Ta5V5N12 in P321
functional: MACE-MPA-0 (machine-learned potential)
lowest optical phonon frequency at Γ (imaginary shown as negative): 65.91 cm⁻¹

hexagonal AlGeNTi in No. 187, -2% biaxial strain in the (0001) plane
functional: rev-vdW-DF2
a-axis length: 3.007 angstrom
lattice constant c: 16.27 angstrom
crystallographic density D<sub>x</sub>: 4.208 g/cm3
average nearest-neighbor distance: 2.365 angstrom
minimum first-shell distance around Al: 2.791 angstrom
longest Al bond length in the first coordination shell: 3.007 angstrom

tetragonal ordered Cd<sub>0.5</sub>Zn<sub>0.5</sub>Se in No. 115
functional: PBEsol
bulk elastic modulus: 58 GPa

gamma′-CFe<sub>4</sub>, spins ferromagnetic
functional: PBE
volume: 10.8 Å^3/atom

Ni3Cu3In2 in Pmm2
functional: PET-OMat-S (machine-learned potential)
bulk elastic modulus: 136 GPa

tetragonal CO<sub>4</sub>Sn in No. 82, -1.2% biaxial strain in the (001) plane
functional: PBE0@PBE
theoretical min. direct gap: 5.651 eV

trigonal HfN<sub>3</sub>VZr in No. 156, -0.8% biaxial strain in the (0001) plane
functional: r2SCAN
remark: doubtful
volume: 10.7 Å^3/atom

rhombohedral lithium tantalate in No. 148, R3 order with 57% unlike pairs
functional: PBE
E − E(R3c ordering): 128.4 meV atom⁻¹

hcp Co in P63/mmc
functional: r2SCAN
lowest optical phonon frequency at Γ (imaginary shown as negative): -265.0 cm⁻¹

tetragonal Al<sub>3</sub>AuLa in No. 107
functional: revPBE
density of states N(E) averaged over approximately E<sub>F</sub> ± 0.2 eV: 0.269 states/eV per atom

rhombohedral ordered Ga<sub>0.75</sub>Al<sub>0.25</sub>N in No. 166
functional: MACE-MPA-0 (machine-learned potential)
lowest optical phonon frequency at Γ (imaginary shown as negative): 94.05 cm⁻¹

2H-zinc selenide
functional: PET-OMat-S (machine-learned potential)
modulus of rigidity (Hill average): 26.75 GPa
Hill-averaged Young's modulus: 69.18 GPa
elastic stiffness constant C<sub>11</sub>: 93.89 GPa
elastic stiffness constant C<sub>12</sub>: 42.40 GPa
elastic stiffness constant C<sub>13</sub>: 30.16 GPa
elastic stiffness constant C<sub>33</sub>: 108.9 GPa
measured: ZnSe (F-43m): shear modulus = 29.1 GPa; ZnSe (cubic, F-43m): Young's modulus = 67.2 GPa

trigonal C<sub>2</sub>Hf<sub>2</sub>NTa in No. 164
functional: LAK
remark: doubtful: it includes the strain energy of another functional's geometry
formation energy from the elements: -1.26 eV/atom

rhombohedral indium sulfide in No. 167, +2.4% biaxial strain in the (0001) plane
functional: PBE0
remark: doubtful: the step to a band edge, which was taken from another method's bands, may not hold here
theoretical min. direct gap: 1.821 eV
measured: unstrained In2S3 (β, I41/amd): smallest direct gap = 2.03 eV (300 K, optical)

monoclinic AlAs<sub>2</sub>In<sub>2</sub>P in No. 8
functional: vdW-DF
hole conductivity effective mass (directional harmonic mean): 0.167 m0

Mg4SSeTe2 in Pm, at 1.5 GPa
functional: LDA
electron band mass: 0.20 m0